Rb₂CaZnF₆ [Fm-3m, #225]
functional: DFT (PBEsol)
static dielectric constant: 9.3

Cs₂KLuCl₆ [Fm-3m, #225]
functional: DFT-LDA
theoretical band gap: 5.16 eV

MgZn₅S₃Te₃ [P3m1, #156]
functional: r2SCAN meta-GGA
hole mass (harmonic mean over directions): 0.371 m_e

TaNb₂ [Cmcm, #63]
functional: DFT (PBEsol)
remark: without LO-TO splitting
highest zone-center phonon frequency: 204 cm-1

BaNaMg₂In₂ [P-3m1, #164], using the BaCaMg₂In₂ cell parameters
functional: DFT (PBEsol)
density of states within about 0.2 eV of the Fermi level: 0.675 states/eV per atom
Drude plasma energy (mean over directions): 3.658 eV
Drude plasma energy (in the basal plane): 3.981 eV
Drude plasma energy (along c): 2.907 eV
resistivity times mean free path, ρλ (mean over directions): 18.71 10⁻¹⁶ Ω m²
resistivity times mean free path, ρλ (in the basal plane): 15.82 10⁻¹⁶ Ω m²

Hf₂IrCu [Fm-3m, #225], using the Hf₂FeCu cell parameters
functional: PBEsol+SOC
density of states within about 0.2 eV of the Fermi level: 0.665 states/eV per atom

InGa₃P₄ [R3m, #160]
functional: PET-OMat-S (machine-learned potential)
remark: without LO-TO splitting
highest zone-center phonon frequency: 367 cm-1

BeZn3O4 [I-42m], at 5 GPa
functional: DFT (PBEsol)
lowest optical phonon at the zone centre (negative if imaginary): 134.6 cm⁻¹

CaAs2S4 [R-3m]
functional: PBEsol+D3
hole mass (harmonic mean over directions): 0.416 m_e

SrCu₅ [F-43m, #216]
functional: HSE06 hybrid DFT
lowest optical phonon at the zone centre (negative if imaginary): 57.56 cm⁻¹

Sc₂S₃ [C2/m, #12]
functional: r²SCAN0
theoretical band gap: 2.88 eV
measured: Sc2S3 (Fddd): band gap = 2.53 eV (powder, diffuse reflection spectroscopy)

ZnTiO₃ [Cmc2₁, #36]
functional: SevenNet-0+D3(BJ) (machine-learned potential)
bulk modulus: 149 GPa

Mg₃HgTe₄ [Pm, #6], using the Cd₃HgTe₄ cell parameters
functional: DFT (PBEsol)
lowest optical phonon at the zone centre (negative if imaginary): 25.04 cm⁻¹

SrCuNiP2 [I-4m2]
functional: rSCAN
volume: 15.8 Å³/atom

InAl₃P₄ [P-4m2, #115], 2 GPa
functional: r2SCAN meta-GGA
lattice constant a: 3.912 Å
lattice constant c: 11.08 Å
density: 3.130 g/cm³
mean distance to the nearest neighbour: 2.377 Å
shortest distance from In to its first shell of neighbours: 2.505 Å
longest distance from In to its first shell of neighbours: 2.505 Å

BaHfP₂ [C2/m, #12]
functional: DFT (PBEsol)
density of states within about 0.4 eV of the Fermi level: 0.222 states/eV per atom

Pd₂AuSbSn [P3m1, #156]
functional: DFT-LDA
theoretical band gap: 0.00 eV

Co₄HfTiSi₄ [Cmmm, #65]
functional: HSE06 hybrid DFT
density of states within about 0.2 eV of the Fermi level: 0.317 states/eV per atom

MoRuAl [I4mm]
functional: r2SCAN meta-GGA
resistivity times mean free path, ρλ (in the basal plane): 11.97 10⁻¹⁶ Ω m²
resistivity times mean free path, ρλ (along c): 11.69 10⁻¹⁶ Ω m²

AlYPd₂ [P4/mmm, #123], using the MgYPd₂ cell parameters
functional: r2SCAN meta-GGA
mean distance to the nearest neighbour: 2.827 Å
mean distance from the Al site to its 8 nearest neighbours: 2.770 Å

CdV₂O₆ [Amm2, #38]
functional: DFT-LDA
remark: doubtful
hole mass (harmonic mean over directions): 1.951 m_e

TiTe [Pnma, #62]
functional: r2SCAN meta-GGA
volume: 21.6 Å³/atom
measured: TiTe (P63/mmc): volume = 20.34 Å³/atom (diffraction)

PdTe2 [P-3m1], -1.5% uniaxial strain along [0001]
functional: PBEsol+DMFT
largest lasting moment of a d shell in the paramagnet: 0.018 μB
largest instantaneous moment of a d shell: 0.812 μB
mass enhancement of the quasiparticles: 1.018

Be₂Br₃I [Cm, #8]
functional: r²SCAN+D3(BJ)
volume: 29.0 Å³/atom

TiVGe₂Si₂ [C2, #5]
functional: HSEsol
volume: 13.7 Å³/atom

Cu₃TaSe₃Te [R3m, #160]
functional: AM05
hole mass (harmonic mean over directions): 0.512 m_e

KAuF₄ [I4/mcm, #140]
functional: HSE06 hybrid DFT
lowest optical phonon at the zone centre (negative if imaginary): 47.03 cm⁻¹

Hg₂ZnSeTe₂ [Imm2, #44], uniaxially strained by -2.4% along [100]
functional: DFT (PBEsol)
theoretical band gap: 0.00 eV

Mg₂Cu₃P [R-3m, #166]
functional: LDA (VWN)
density of states within about 0.2 eV of the Fermi level: 0.264 states/eV per atom

TiVBr₆ [P-31m, #162], using the HfVBr₆ cell parameters
functional: r²SCAN+D3(BJ)
net magnetic moment: 0.00 μB/atom

Na₂CaSnSTe₃ [Cm, #8]
functional: DFT (PBEsol)
remark: without LO-TO splitting
highest zone-center phonon frequency: 313 cm-1

MgZrBi [P4/nmm, #129]
functional: LDA (VWN)
density of states within about 0.4 eV of the Fermi level: 0.435 states/eV per atom